Calculated properties

compound & space group & case & measured & method & remark & result \\
\hline
Mo3TaS8 & P-6m2 & - & - & PBE+D3(BJ) & doubtful & density of states within about 0.4 eV of the Fermi level 0.174 states/eV per atom \\
W3VS2Se6 & #6 & - & - & PBE+D3(BJ) & - & density 8.331 g/cm³; mean distance to the nearest neighbour 2.469 Å; lattice constant a 5.630 Å; lattice constant b 3.245 Å; lattice constant c 12.44 Å; β of the conventional cell 90.02 ° \\
NaCrP2S7 & C2 & - & - & PBE & - & magnetic moment 0.3 μB/atom \\
Hf2SrBaO6 & #25 & uniaxial strain ε = +1.2% along [001] & - & PBE & - & computed smallest direct gap 3.708 eV \\
W2AlLiO8 & #3 & - & - & PBE & - & formation energy -2.4 eV/atom \\
zinc blende indium monophosphide & #216 & under biaxial strain of +2% in the (001) plane, other dimensions fixed & unstrained InP (F-43m): band gap 1.35 eV (300 K) & HSE06@PBE & - & computed smallest direct gap 0.741 eV \\
Tl3SbTe3 & #160 & - & - & PET-MAD-S 1.6 (machine-learned potential) & without LO-TO splitting & highest zone-center phonon 154 cm-1 \\
In2AsSb & #156 & pressurized to 1.5 GPa & - & PET-OMAD-S (machine-learned potential) & without LO-TO splitting & highest zone-center phonon 207 cm-1 \\
Hf3SSe5 & #146 & under biaxial strain of -1% in the (0001) plane & - & HSE06@PBE & - & computed band gap 1.2 eV \\
Ga3Co & #136 & uniaxial strain ε = -1% along [100] & unstrained Ga3Co (P42/mnm): volume 15.60 Å³/atom (diffraction) & SevenNet-l3i5 (machine-learned potential) & - & volume 16 Å³/atom \\
NiSBr & - & sheet, on the lattice of CrSBr & - & LDA & - & work function 5.5 eV \\
SnBaO2Te & #123 & - & - & MACE-MPA-0 (machine-learned potential) & - & elastic constant C44 6.46 GPa; Poisson's ratio (Hill average) 0.332 \\